Simulation summary

Cu2AlGaO4 in P-6m2, 2 + 2 superlattice
functional: HSE06
electron effective mass: 0.66 m₀

AuIn4Sb in R-3m
functional: rev-vdW-DF2
D(E) averaged from about 0.4 eV below to about 0.4 eV above EF: 0.424 states/eV per atom

YZn2AlGa in Pma2, 2 + 2 superlattice
functional: PBEsol
average volume per atom: 17.7 Å³ per atom

NiSnN2 in I-42d
functional: LAK
average volume per atom: 13.3 Å³ per atom

FeCo3Ga2 in Cmmm
functional: PBEsol
D(E) averaged from about 0.4 eV below to about 0.4 eV above EF: 0.599 states/eV per atom
spin polarization near the Fermi level: -1.43 %
largest atomic spin magnetic moment: 2.737 μ_B

BaSrO4 in P-1, 2 + 2 superlattice
functional: AM05
average volume per atom: 15.6 Å³ per atom

YSF (yttrium sulfide fluoride) in C2/m
functional: HSE06
formation energy per atom: -3.19 eV per atom

ZrTiSiGe in Pmm2, 2 + 2 superlattice
functional: PBEsol
calculated energy gap: 0.00 eV

Ca2Mg2TaNbN6 in P1, 2 + 2 superlattice
functional: PBEsol
mh* (harmonic average over directions): 0.570 m₀

Zr6FeSe2 in P-62m
functional: r2SCAN
D(E) averaged from about 0.4 eV below to about 0.4 eV above EF: 0.751 states/eV per atom

zincblende boron phosphide
functional: HSE06
calculated energy gap: 1.97 eV
lab value: band gap 2.1 eV

B8 aluminum arsenide
functional: GFN1-xTB (tight binding)
remark: doubtful: it relaxed to a cell whose proportions differ from the given one's by over 8%
stiffness matrix element C44: 35.41 GPa
VRH Poisson's ratio: 0.357
longitudinal sound speed in the polycrystalline material: 4.898 km/s
polycrystalline transverse sound velocity: 2.307 km/s
Debye temperature derived from elastic moduli: 302.2 K
lab value: AlAs (F-43m): longitudinal speed of sound 5.7 km/s (approximate, derived from GaAs/AlAs superlattice line frequencies with elastic model, along growth axis, Raman folded acoustic phonons), Debye temperature 416 K (single crystal); AlAs (zincblende, F-43m): Poisson's ratio 0.3

HfZrAl3 in Cc, 2 + 2 superlattice
functional: PBEsol
calculated energy gap: 0.00 eV

WFeCo4 in F-43m
functional: r2SCAN
magnetic moment per atom: 1.33 μB/atom

Ti4CrWGa4 in P4/m
functional: PBEsol
D(E) averaged from about 0.4 eV below to about 0.4 eV above EF: 0.670 states/eV per atom
spin polarization near the Fermi level: -18.80 %
largest atomic spin magnetic moment: 2.564 μ_B

rutile-type ruthenium oxide
functional: PET-OMat-S (machine-learned potential)
average volume per atom: 10.6 Å³ per atom
lab value: volume 10.45 Å³/atom (diffraction)

Pd2AgSn in Fm-3m
functional: SCAN
formation energy per atom: -0.38 eV per atom

HgCdSSe in R3m
functional: r2SCAN
density: 6.398 g/cm³
mean nearest-neighbour (NN) spacing: 2.586 Å
cell length a: 4.269 Å
c lattice constant: 41.84 Å
average distance from Se to its 4 nearest neighbors: 2.652 Å

IrCoSi in P4/nmm
functional: WC
D(E) averaged from about 0.4 eV below to about 0.4 eV above EF: 1.131 states/eV per atom

HfZrO4 in P21, 2 + 2 superlattice
functional: HSE06
average volume per atom: 11.2 Å³ per atom

TiS in P-6m2
functional: r2SCAN
D(E) averaged from about 0.4 eV below to about 0.4 eV above EF: 0.274 states/eV per atom

Ba2SrMgSe2S2 in P2/m, 2 + 2 superlattice
functional: HSE06
formation energy per atom: -1.97 eV per atom

Na2SrSeS in P-3m1, 2 + 2 superlattice
functional: r2SCAN
electron effective mass: 0.28 m₀

ZrTiGaC in Pm, 1 + 1 superlattice
functional: HSE06
remark: doubtful: it includes the strain energy of another functional's geometry
formation energy per atom: -0.83 eV per atom